formula	space group	system	method	remark	result	observed
Rb2PtCl3Br3	R3m, No. 160	-	r2SCAN+D3(BJ)	doubtful: it includes the strain energy of another functional's geometry	ΔEf -1.4 eV atom⁻¹	-
CaMnSn	P4/nmm	(100) surface, 4.4 Å film	r²SCAN	not the ground state	density of states within about 0.2 eV of the Fermi energy 0.697 states/eV per atom; spin polarization P close to the Fermi level -31.73 %; maximum site-projected spin moment 4.064 μB	-
wurtzite MgO (10-10) surface	P63mc, No. 186	14.3 Å film	PBEsol	-	ionization potential 5.5 eV	MgO (Fm-3m): ionisation energy = 6.7 eV (MIES)
MgHgZn2S4	P3m1, No. 156	-	PBEsol	-	volume per atom 22 A^3/atom	-
MnP-type NiGe (110) surface	-	8.7 Å film	LDA	-	vacuum work function 4.6 eV	-
Si6Sn5Ge	P31m, No. 157	-	r2SCANh	doubtful: it includes the strain energy of another functional's geometry	energy relative to the composition-weighted average of SiSn and SiGe in their P63mc forms 11.93 meV per atom	-
ordered In0.5Al0.5N (010) surface	Cm, No. 8	6.6 Å film	r²SCAN	-	ionization potential 5.5 eV	-
ordered Mg0.5Zn0.5O (11-20) surface	P3m1, No. 156	9.8 Å film	r²SCAN	-	computed lowest direct bandgap 2.598 eV	Mg0.5Zn0.5O (alloy, P63mc): band gap = 4.5 eV (film)
InSn	Pm-3m, No. 221	-	LDA	doubtful: it includes the strain energy of another functional's geometry	ΔH_mix from the Im-3m end members In and Sn 9.963 meV per atom	-
NbMo (010) surface	Cmmm, No. 65	11.4 Å film	PW91	-	vacuum work function 4.5 eV	-
TiTaSi2	Immm	(100) surface, 8.9 Å film	PBE	doubtful	density of states within about 0.2 eV of the Fermi energy 0.722 states/eV per atom	-
MgPbS2 (010) surface	Pmmn, No. 59	17.1 Å film	r²SCAN	-	specific surface energy 0.2 J/m2	-
Sn3SSe5	-	sheet	PBEsol	doubtful	ionization potential 6.0 eV	-
rock-salt LaTe	Fm-3m	-	rVV10	doubtful: it includes the strain energy of another functional's geometry	ΔEf -1.5 eV atom⁻¹	formation enthalpy = -279.2 kJ/mol (298 K, Knudsen effusion mass spectrometry)
ordered AlAs0.5Sb0.5	P1, No. 1	neutral Al monovacancy (V_Al) (site 1 of 6), 24-atom cell, from the pure elements	RPBE	doubtful: it includes the strain energy of another functional's geometry	formation enthalpy 2.6 eV	-
Fe2CoNi	P4/mmm, No. 123	-	MACE-MPA-0 (machine-learned potential)	-	elastic stiffness constant C44 111.0 GPa; Poisson's ratio (Hill) 0.336	-